Computed values

At the r2SCAN level, tetragonal Ba2CdWO6 (I4/m) (at a pressure of 4 GPa) (remark: without LO-TO splitting) shows a top optical phonon of 855 cm⁻¹. In experiments on Ba2CdWO6 (Fm-3m) at ambient pressure, the highest zone-centre phonon is 845 cm⁻¹ (powder, Raman).
According to r2SCAN, tetragonal Ru4PtAl5 (P4/mmm) (remark: without LO-TO splitting) has a top optical phonon of 357 cm⁻¹.
At the PBEsol level, monoclinic CsI2 (C2/m) ([010], [100] shear strain component = +6.75%) (remark: without LO-TO splitting) shows a top optical phonon of 160 cm⁻¹.
At the EAM (force field) level, hexagonal WPt5 (P-62m) (uniaxially strained by +1% along [1-100]) (remark: without LO-TO splitting) shows a top optical phonon of 148 cm⁻¹.
At the HSE06 level, Y2C electride (R-3m) ([11-20], [1-100] shear strain component = +4.5%) (remark: without LO-TO splitting) shows a top optical phonon of 409 cm⁻¹.
At the HSE06 level, WC-type ZrTe ((10-10) in-plane biaxial strain of +0.8%) (remark: without LO-TO splitting) shows a top optical phonon of 209 cm⁻¹.
At the PBEsol level, K2Na2OSe (P4mm) (-0.8% biaxial strain in the (100) plane) (remark: without LO-TO splitting) shows a top optical phonon of 256 cm⁻¹.
According to r2SCAN, rhombohedral In5P2As2Sb (R3m) (remark: without LO-TO splitting) has a top optical phonon of 320 cm⁻¹.
At the r2SCAN+D3(BJ) level, trigonal Re4S5Se3 (P3m1) (remark: without LO-TO splitting) shows a top optical phonon of 385 cm⁻¹.
According to PBEsol, rhombohedral Ga4AlAs3Sb2 (R3m) ((10-10) in-plane biaxial strain of +2.4%) (remark: without LO-TO splitting) has a top optical phonon of 340 cm⁻¹.
At the PBEsol level, HfRuFeAl (F-43m) (remark: without LO-TO splitting) shows a top optical phonon of 305 cm⁻¹.
At the PET-MAD-S 1.6 (machine-learned potential) level, cubic W2ZnO4 (Fd-3m) (remark: without LO-TO splitting) shows a top optical phonon of 713 cm⁻¹.
According to PBEsol, tetragonal Nb2VC3 (P4/mmm) (remark: without LO-TO splitting) has a top optical phonon of 750 cm⁻¹.
At the r2SCAN level, orthorhombic In2Al2As3Sb (Pmm2) (remark: without LO-TO splitting) shows a top optical phonon of 354 cm⁻¹.
According to PET-OMAD-S (machine-learned potential), rhombohedral In3Ga2P4Sb (R3m) ((0001) in-plane biaxial strain of -0.8%) (remark: without LO-TO splitting) has a top optical phonon of 350 cm⁻¹.
According to SevenNet-l3i5+D3(BJ) (machine-learned potential), rhombohedral ScAl2CNO (R-3m) (uniaxially strained by -1.5% along [11-20]) (remark: without LO-TO splitting) has a top optical phonon of 754 cm⁻¹.